First-principles data

PBE+D3(BJ) gives VSnSe4 in P3m1, no. 156 (at 1.5 GPa) a net spin moment of 0.2 μ_B/atom.
RPBE gives Sr2RuNbO6 in C2/m (-0.8% biaxial strain in the (001) plane) a net spin moment of 0.1 μ_B/atom.
PBE predicts that Mn4Te3Se in R-3m, no. 166 (+1.5% uniaxial strain along [0001]) has a net spin moment of 0.0 μ_B/atom.
TPSS gives Lu2FeAlO6 in I4/m, no. 87 (remark: not the ground state) a net spin moment of 0.1 μ_B/atom.
rVV10 predicts that LaVSe4 in P2/m has a net spin moment of 0.3 μ_B/atom.
PBE predicts that Be15Zr6Fe8 in Fm-3m, no. 225 has a net spin moment of 0.5 μ_B/atom.
WC predicts that Mn3CuZn4 in Cmmm has a net spin moment of 1.1 μ_B/atom.
PBEsol gives TiV3O8 in Cm (-3.6% biaxial strain in the (001) plane) a net spin moment of 0.2 μ_B/atom.
RPBE predicts that PtCo3GeS2 in R-3m, no. 166 (on the lattice of PtCo3SnS2) has a net spin moment of 0.5 μ_B/atom.
PBEsol predicts that BePr3PSe4 in P-43m, no. 215 has a net spin moment of 0.7 μ_B/atom.
PBE+D3(BJ) predicts that W3VS7Se in P3m1, no. 156 (+2% biaxial strain in the (0001) plane) has a net spin moment of 0.1 μ_B/atom.
PBE gives LiVO2 in I4_1/amd, no. 141 a net spin moment of 0.0 μ_B/atom.
PBE+U gives TlInCr4O9 in C2/m, no. 12 a net spin moment of 0.7 μ_B/atom.
PBEsol predicts that Co9Ag in Amm2, no. 38 has a net spin moment of 1.5 μ_B/atom.
LDA gives FeCoPtNi in Pmmm, no. 47 (-1% uniaxial strain along [010]) a net spin moment of 1.3 μ_B/atom. Measurements on unstrained Fe0.25Co0.25Ni0.25Pt0.25 (alloy, Fm-3m) find a saturation moment per atom of 1.464 μB (magnetization isotherm at 50 K).
LDA gives Bi2FeAlO6 in I4/m, no. 87 a net spin moment of 0.1 μ_B/atom.